Computed values

Experiment gives BeBr2 (Ibam) a volume of 26.77 Å³/atom (diffraction). At the PET-MAD-S 1.6+D3(BJ) (machine-learned potential) level, SiS2-type beryllium bromide shows a volume per atom of 27 Å³/atom.
According to DFT (LDA), ordered ZrS₁.₅Se₀.₅ (space group P3m1) has a hole conductivity effective mass (directional harmonic mean) of 0.279 m₀.
According to PET-OMAD-S+D3(BJ) (machine-learned potential), ordered SrBr₁.₅I₀.₅ (space group P6̄m2) ((101̄0) in-plane biaxial strain of +2.25%) has a volume per atom of 47 Å³/atom.
Experimentally, unstrained RuAl (CsCl type (B2), Pm-3m) has a density of 7.87 g/cm³ (theoretical density). At the DFT-PBE level, B2 ruthenium aluminide (-1.2% strain applied along the [110] axis) shows a ρ of 7.890 g/cc, a nearest-neighbor distance averaged over all atoms of 2.585 Å, a d_min(Ru–first shell) of 2.585 Å, a longest Ru bond length in the first coordination shell of 2.608 Å and an average lateral strain of 0.328 %.
Experimentally, unstrained IrO2 (rutile, P42/mnm) has a highest zone-centre phonon of 752 cm⁻¹ (A1g, highest of Raman-active modes only, Raman scattering). At the DFT-PBEsol level, IrO2 (space group P42/mnm) (-3% uniaxial strain along [110], other dimensions held) (remark: without LO-TO splitting) shows a top zone-centre optical mode of 837 cm^-1.
At the DFT-PBE level, ordered Mg₀.₂₅Zn₀.₇₅O (space group P3m1) shows a volume per atom of 12 Å³/atom.
At the SevenNet-0+D3(BJ) (machine-learned potential) level, ordered Ge₀.₅Si₂.₅N₄ (space group R3̄m) (+2.4% equibiaxial strain in (0001), other strain components zero) shows a strain energy per atom of 24.64 meV per atom and a mean in-plane stress σ∥ (positive = tensile) of 17.84 GPa.
At the DFT-PBEsol level, ordered Sn₀.₂₅Si₀.₇₅O₂ (space group C2/m) (-3% [010] uniaxial strain, lateral dimensions fixed) shows a nearest-neighbor distance averaged over all atoms of 1.779 Å, a d_min(Si–first shell) of 1.738 Å and a longest Si bond length in the first coordination shell of 1.887 Å.
According to DFT (LDA), an isolated sheet of molybdenum(IV) sulfide (MoS₂) (+1% uniaxial strain along the shortest lattice vector, other dimensions fixed) (remark: without LO-TO splitting) has a top zone-centre optical mode of 476 cm^-1.
According to DFT-PBEsol, Hf₂N₄TiZr (space group P2/m) ((100) in-plane biaxial strain of -2%) has a longest Zr bond length in the first coordination shell of 2.232 Å and a (100) out-of-plane strain of 1.685 %.
According to HSE06@PBE, Pb2GeSiO8 (space group P-4m2) has a calculated band gap Eg of 2.4 eV.
According to SevenNet-l3i5 (machine-learned potential), AsMg₁₄Si (space group Amm2) has a lowest q = 0 optical phonon frequency ν_opt (minus sign if imaginary) of 44.56 cm^-1.
At the DFT-PBEsol level, lanthanum diantimonide (LaSb₂) (space group Cmcm) shows a length of lattice vector a of 4.472 Å, a b lattice parameter of 17.21 Å, a lattice constant c of 4.424 Å, a ρ of 7.460 g/cc, a nearest-neighbor distance averaged over all atoms of 3.159 Å and a d_min(La–first shell) of 3.223 Å.
At the DFT (r2SCAN) level, rocksalt magnesium selenide (space group Fm3̄m) (-0.75% strain applied along the [110] axis) (remark: without LO-TO splitting) shows a top zone-centre optical mode of 189 cm^-1.
According to PW91, TaP (space group P-6m2) has a mean density of states in a window of roughly ±0.2 eV centred on EF of 0.147 states/eV per atom.
At the PBE+U level, Gd2CdO2Se2 (space group P42/nmc) shows a calculated k-mesh bandgap (can be wider than the actual bandgap, values under 0.1 eV given as 0) of 1.81 eV.
At the PBE+D3(BJ) level, ordered TaSe₁.₅Te₀.₅ (space group P3m1) shows a mean density of states in a window of roughly ±0.4 eV centred on EF of 0.575 states/eV per atom.
According to PBE+U, CsGdHgSe₃ (space group Cmcm) has a maximum local spin moment of 6.870 μB.
In experiments on NbN (P63/mmc) at ambient pressure, the volume is 10.55 Å³/atom (diffraction). According to DFT-PBEsol, anti-NiAs-type niobium mononitride (at 5 GPa) has a volume per atom of 10 Å³/atom.
At the DFT (r2SCAN) level, In4P3N (space group P-43m) (remark: doubtful) shows a mean density of states in a window of roughly ±0.2 eV centred on EF of 0.014 states/eV per atom.
At the DFT (r2SCAN) level, ordered Sn₀.₃₇₅Ge₀.₆₂₅ (space group Pm) shows a volume per atom of 28 Å³/atom.
Measurements on CdS (P63mc) find a C33 of 93.97 GPa (quoted from Bolef et al.), a C44 of 14.7 GPa (hexagonal, single crystal, 293 K, ultrasonic), a Poisson's ratio of 0.38 (hexagonal, 293 K, polycrystal average from single-crystal data), a longitudinal speed of sound of 4500 m/s (hexagonal, point group 6mm, single crystal, extensional mode), a transverse speed of sound of 1.8 km/s (300 K) and a Debye temperature of 216 K (calorimetric, low-temperature limit, T = 0; Mn impurity present). According to AM05, wurtzite cadmium(II) sulfide has a single-crystal elastic constant C33 of 85.71 GPa, a single-crystal elastic constant C44 of 14.48 GPa, a ν (Hill average) of 0.365, a longitudinal wave velocity of the polycrystalline aggregate of 4.079 km s⁻¹, a S-wave velocity of the polycrystalline material of 1.882 km s⁻¹ and a Debye temperature from elastic constants of 215.0 K.
According to DFT (LDA), zincblende germanium carbide (space group F4̄3m) has a calculated band gap Eg of 1.6 eV.
According to DFT (r2SCAN), HgPt₂Te₃ (space group P3̄m1) ((0001) in-plane biaxial strain of -2%) has a (0001) out-of-plane strain of 2.198 %.